compound & symmetry & case & method & remark & result & experiment \\
\hline
Ni$_{8}$CN & Fm$\bar{3}$m & lattice fixed to that of Fe$_{8}$CN & r2SCAN & - & magnetic moment per atom 0.44 μ_B/atom & - \\
ordered EuSe$_{0.5}$Te$_{0.5}$ & R$\bar{3}$m & +1.6% (0001) biaxial strain & PBEsol & doubtful & average DOS within approximately ±0.2 eV of the Fermi level 0.591 states/eV per atom; spin polarisation of the electronic states near the Fermi level 86.34 % & - \\
Cd$_{2}$Ge$_{2}$N$_{3}$Cl$_{3}$ & R3 & - & SevenNet-0 (machine-learned potential) & - & Hill-averaged shear modulus G$_{H}$ 19.65 GPa; Hill-averaged Young's modulus 53.15 GPa; C$_{11}$ 159.1 GPa; C$_{12}$ 84.17 GPa; C$_{13}$ 18.01 GPa; C$_{33}$ 66.04 GPa & - \\
WTiSe2Te2 & P3m1 & - & PBE & - & calculated band gap 0.00 eV & - \\
MnNbSi$_{2}$ & P2$_{1}$ & - & PBEsol & - & average DOS within approximately ±0.2 eV of the Fermi level 0.664 states/eV per atom; spin polarisation of the electronic states near the Fermi level 0.49 %; maximum local spin moment 1.078 Bohr magnetons & - \\
AlAs & - & -0.5% (001) biaxial strain & GLLB-SC & doubtful & electron effective mass m* 0.33 m_0 & unstrained AlAs (zinc blende, F-43m): electron mass 0.71 m_e (density-of-states) \\
FeCo2Pd2 & I4/mmm & - & MACE-MPA-0 (machine-learned potential) & - & formation enthalpy 0.02 eV/atom & - \\
PtPd$_{2}$NiSi$_{4}$ & Pm & -1% (010) biaxial strain & PBEsol & - & average volume per atom 13.9 Å^3/atom & - \\
cubic perovskite BaTiO$_{3}$ & - & -2.4% (001) biaxial strain & LDA & - & direction-averaged hole mass m$_{h}$ (harmonic mean) 1.087 m_0; energy difference ΔE with respect to the unstrained lattice 19.10 meV atom⁻¹; mean biaxial stress (tension positive) -10.76 GPa & - \\
rutile TiO2 & P42/mnm & +2% uniaxial strain along [001] & LDA & - & energy difference ΔE with respect to the unstrained lattice 4.887 meV atom⁻¹; applied uniaxial stress (σ > 0 for tension) 7.741 GPa & - \\
MnO$_{2}$ & Pnnm & - & PBEsol & - & longest O–neighbour distance in the first coordination sphere 1.877 Å & - \\
GeSi$_{2}$O$_{6}$ & C2 & uniaxial strain ε = +2.4% along [100] & LDA & - & calculated direct band gap 4.558 eV & - \\
CdHg$_{2}$ZnS$_{4}$ & Cm & - & PBEsol0 & - & calculated band gap 1.87 eV & - \\
ScMn$_{6}$GaSn$_{5}$ & P$\bar{6}$m2 & - & PBE & - & average volume per atom 17.0 Å^3/atom & - \\
GaAl$_{4}$PAs$_{4}$ & R3m & -2% (0001) biaxial strain & PBE & without LO-TO splitting & highest Γ-point phonon frequency 432 cm-1 & - \\
ordered Zr$_{0.2}$Hf$_{0.8}$N & I4/m & - & MACE-MPA-0 (machine-learned potential) & - & C$_{44}$ 104.9 GPa; ν$_{VRH}$ 0.299; isotropic aggregate V$_{P}$ 6.008 km s⁻¹; polycrystalline transverse sound velocity 3.219 km s⁻¹; elastic Debye temperature θ$_{D}$ 470.6 K & - \\
hexagonal La2O3 & P-3m1 & - & MS2 & - & calculated direct band gap 4.162 eV & La2O3 (C-form, Ia-3): optical gap 5.6 eV (film, onset of strong absorption, UV absorption edge) \\
L10 FePd & P4/mmm & - & PBE & - & average DOS within approximately ±0.2 eV of the Fermi level 0.681 states/eV per atom; spin polarisation of the electronic states near the Fermi level -59.05 %; maximum local spin moment 2.986 Bohr magnetons; total energy with respect to the CuPt structure type -74.40 meV atom⁻¹ & ordered moment 3.01 μB (for Fe, extrapolated from room temperature to 0 K, by neutron diffraction) \\
CaF2 & Fm-3m & +0.5% biaxial strain in the (111) plane & GW (G0W0 from PBE) & - & calculated direct band gap 11.22 eV & unstrained CaF2 (fluorite, Fm-3m): smallest direct gap 11.7 eV (single crystal, Γ15-Γ1 interband transition, above exciton peak, reflection spectra) \\
wurtzite GaN & P63mc & -1.2% uniaxial strain along [1-100] & optB88-vdW & - & calculated band gap 1.66 eV & unstrained GaN (2H, P63mc): band gap 3.39 eV (direct) \\
ordered TiSe$_{1.5}$S$_{0.5}$ & - & sheet, in-plane ε$_{xx}$ = ε$_{yy}$ = +1.5% & PBE & - & calculated direct band gap 0.680 eV & - \\
Ta$_{2}$O$_{5}$ & Cmmm & under 2.5 GPa pressure & PBEsol & - & static ε$_{r}$ 112.3 & Ta2O5 (amorphous) at ambient pressure: static permittivity 23 \\
HfZr$_{2}$TiSi$_{8}$ & Amm2 & - & PW91 & - & average volume per atom 16.3 Å^3/atom & - \\
TiWO5 & Pmn21 & +3.6% shear strain between [100] and [001] & PBEsol & - & ⟨d$_{NN}$⟩ 1.806 Å; minimum first-shell coordination distance d$_{min}$ of Ti 1.698 Å; longest Ti–neighbour distance in the first coordination sphere 1.698 Å & - \\
NbW2 & Fmmm & - & PBE & - & bulk modulus 257 GPa & - \\
Pb$_{2}$ZrTiO$_{6}$ & Pmm2 & uniaxial strain ε = -0.75% along [100] & PBEsol & doubtful & electron effective mass m* 1.02 m_0 & - \\
Ti$_{6}$GaBSb & P$\bar{6}$ & uniaxial strain ε = -1% along [0001] & LDA & - & average DOS within approximately ±0.2 eV of the Fermi level 0.681 states/eV per atom & - \\
ScIn$_{2}$GaO$_{6}$ & P$\bar{6}$m2 & under 4 GPa pressure & PBE & - & a-axis lattice constant 3.403 Å; lattice parameter c 12.30 Å; calculated density 5.928 g/cm3; ⟨d$_{NN}$⟩ 2.042 Å; minimum first-shell coordination distance d$_{min}$ of In 2.213 Å; longest In–neighbour distance in the first coordination sphere 2.231 Å & - \\
MgAg$_{2}$SnS$_{4}$ & I$\bar{4}$ & - & HSE06 & - & calculated direct band gap 1.848 eV & - \\
1T-TiTe2 & P-3m1 & - & SCAN & - & calculated band gap 0.00 eV & band gap 0 eV (metallic, no gap) \\
Hf2ZrNbO8 & Pmm2 & +0.75% biaxial strain in the (001) plane & PBE & - & average volume per atom 11.3 Å^3/atom & - \\
α-LiGaO$_{2}$ & R$\bar{3}$m & - & LDA & - & calculated direct band gap 4.196 eV & LiGaO2 (Pna21): band gap 5.6 eV (powder, optical band gap) \\